Task: estimate the PET-OMAD-S (machine-learned potential) result for RuNb3Zr (#160).
Answer: average volume per atom 17.2 Å³ per atom

Q: What does rVV10 give for SnS2 (#166)?
A: The calculated widest DOS gap near the Fermi level E_F is 0.972 eV and the calculated electronic gap between occupied and empty levels is 0.972 eV.
In the lab, SnS2 (P-3m1) shows a band gap of 2.28 eV (single crystal, XPS and inverse photoemission).

Q: What does DFT (PBEsol) give for a neutral Ca-site vacancy (v_Ca) in VCaB4 (#191) (supercell size: 24 atoms)?
A: The density of states N(E) averaged over approximately E_F ± 0.4 eV is 0.276 states/eV per atom.

Q: What does r2SCAN meta-GGA give for InAl3AsP3 (Pmm2)?
A: The density is 3.391 g/cm3, the mean distance to the closest neighbouring atom is 2.395 Å, the a is 3.976 Å, the lattice constant b is 7.956 Å, the c is 5.628 Å and the As–neighbour distance averaged over the 4 closest atoms is 2.459 Å.

Task: estimate the r2SCAN meta-GGA result for a N atom occupying a C lattice site (N_C) (site 4 of 5) in ordered Ta0.75Nb0.25C (#166) (dopant: N, 12.5%).
Answer: a 3.156 Å, c 61.80 Å, doped-site bond distance d_avg, averaged over the 6 nearest neighbours 2.269 Å and lattice volume change on a per-atom basis -0.355 %

Q: What does DFT-LDA give for Ca2GeS4 (#70)?
A: The direction-averaged hole mass m_h (harmonic mean) is 0.841 m_0.

Task: estimate the r2SCAN+SOC result for neutral antisite Zr on the Pd sublattice (Zr_Pd) in In5PdZr (#123) (supercell size: 28 atoms).
Answer: density of states N(E) averaged over approximately E_F ± 0.4 eV 0.456 states/eV per atom

Q: What does HSE06 hybrid DFT give for a Fe atom occupying a Zn lattice site (Fe_Zn) in Zn2SiO4 (#122) (1-in-12 replacement)?
A: The a is 7.039 Å, the c is 6.477 Å, the doped-site bond distance d_avg, averaged over the 4 nearest neighbours is 2.007 Å and the lattice volume change on a per-atom basis is 0.362 %.

Q: What does DFT (PBEsol) give for a neutral In-on-Ag antisite in SrAgIn2 (Cmcm) (32-atom cell)?
A: The density of states N(E) averaged over approximately E_F ± 0.4 eV is 0.379 states/eV per atom.

Task: estimate the DFT-LDA result for a neutral C-site vacancy (V_C) in a sheet of CoC4N2H4Cl2 (relative to the pure elements, supercell of 26 atoms) (remark: doubtful: it includes the strain energy of another functional's geometry).
Answer: formation enthalpy 1.86 eV

Q: What does r2SCAN meta-GGA give for CrB-type PtNd?
A: The E_f is -1.26 eV per atom.
Experimentally, PtNd (Pnma) has a formation enthalpy of -208.8 kJ/mol, or -1.082 eV/atom (direct synthesis calorimetry at 1477 K).

Q: What does OFR2 give for a Sc atom occupying a Lu lattice site (Sc_Lu) in Co3LuB2 (#191) (1-in-6 replacement)?
A: The density of states N(E) averaged over approximately E_F ± 0.4 eV is 0.597 states/eV per atom.

Task: estimate the BEEF-vdW result for spinel Ga2MnO4 (remark: not the ground state).
Answer: largest single-site spin moment (m_max) 4.435 μB
Experiment gives it an ordered moment of 3.6 μB (cubic, for Mn, 4.2 K).

Task: estimate the DFT (PBEsol) result for CuMoTi (100) (#129) (t_film = 4.7 Å).
Answer: work function φ 3.87 eV

Task: estimate the rev-vdW-DF2 result for Ga4Mo3 (#71).
Answer: calculated band-gap energy 0.00 eV

Q: What does r2SCAN meta-GGA give for a Te atom occupying an I lattice site (Te_I) in Cu2AgI4 (#82) (1-in-20 replacement)?
A: The a is 6.173 Å, the c is 11.87 Å, the doped-site bond distance d_avg, averaged over the 3 nearest neighbours is 2.552 Å and the lattice volume change on a per-atom basis is -0.617 %.

Task: estimate the mBEEF result for a S atom occupying a Sb lattice site (S_Sb) in a sheet of SbSeO (1-in-10 replacement).
Answer: M_tot per cell 1 μB and largest single-site spin moment (m_max) 0.307 μB

Task: estimate the r2SCAN+D3(BJ) result for F substituting for O in Y4O (Pm-3m) (1 in 8).
Answer: substitution energy 0.58 eV

Task: estimate the r2SCAN+rVV10 result for NbTa2B4 (#1).
Answer: density of states N(E) averaged over approximately E_F ± 0.4 eV 0.267 states/eV per atom

Q: What does r2SCAN+rVV10 give for a two-dimensional (2D) nanosheet of CoSeBr (#12) (4 monolayers)?
A: The mean distance to the closest neighbouring atom is 2.370 Å, the geometric thickness (center to center of the outermost atoms) is 20.48 Å and the average interlayer spacing is 5.885 Å.

Task: estimate the r2SCAN meta-GGA result for AlHg2CuSe4 (#82).
Answer: a 5.918 Å, c 11.54 Å, density 6.634 g/cm3, mean distance to the closest neighbouring atom 2.478 Å and Hg–neighbour distance averaged over the 4 closest atoms 2.690 Å

Q: What does DFT (PBEsol) give for Ni5Co (11-20) (#187) (t_film = 3.7 Å)?
A: The work function φ is 4.58 eV.

Task: estimate the DFT (PBEsol) result for CoTa5 (100) (#12) (t_film = 14.4 Å).
Answer: mean distance to the closest neighbouring atom 2.672 Å, film thickness (nucleus to nucleus) 12.50 Å and minimum atomic pair distance r_min 2.563 Å

Task: estimate the DFT (PBEsol) result for a Ge atom occupying an Al lattice site (Ge_Al) in Al2Sc6CN (#139) (1-in-6 replacement).
Answer: density of states N(E) averaged over approximately E_F ± 0.4 eV 0.378 states/eV per atom

Task: estimate the r2SCAN+rVV10 result for a neutral Cr-site vacancy (V_Cr) (next to 4 Cr and 8 Ni) in Ni5Cr3 (#65) (nickel-rich, 32 atoms/cell) (remark: doubtful).
Answer: formation enthalpy 2.75 eV

Task: estimate the HSE06 hybrid DFT result for a neutral Be vacancy in BeHg3Te4 (P-43m) (32-atom cell, from the pure elements) (remark: doubtful: it includes the strain energy of another functional's geometry).
Answer: formation enthalpy 2.25 eV

Q: What does SevenNet-0 (machine-learned potential) give for Hf substituting for Ta in SrTa2O6 (P4/mmm) (1 in 8)?
A: The substitution energy is -0.04 eV.

Q: What does r2SCAN meta-GGA give for a P atom occupying a S lattice site (P_S) (site 1 of 2) in SnHgAg2S3Se (#8) (1-in-12 replacement)?
A: The a is 8.322 Å, the lattice constant b is 8.090 Å, the c is 7.326 Å, the doped-site bond distance d_avg, averaged over the 4 nearest neighbours is 2.442 Å and the lattice volume change on a per-atom basis is -0.154 %.

Task: estimate the AM05 result for K3HSe2O8 (#12) (remark: doubtful).
Answer: direction-averaged hole mass m_h (harmonic mean) 4.428 m_0

Task: estimate the optB88-vdW result for a neutral La-site vacancy (V_La) in Sn3CuRh4La2 (#115) (supercell size: 30 atoms).
Answer: density of states N(E) averaged over approximately E_F ± 0.4 eV 0.570 states/eV per atom

Q: What does LAK give for Mg3Si2 (#127) (remark: doubtful: it includes the strain energy of another functional's geometry)?
A: The E_f is 0.04 eV per atom.

Task: estimate the r2SCAN+rVV10 result for a Zn atom occupying a Fe lattice site (Zn_Fe) in CuPt6Fe (#123) (1-in-4 replacement).
Answer: density of states N(E) averaged over approximately E_F ± 0.4 eV 0.762 states/eV per atom, spin polarisation of the electronic states near the Fermi level -4.51 %, M_tot per cell 13.84 μB and largest single-site spin moment (m_max) 3.554 μB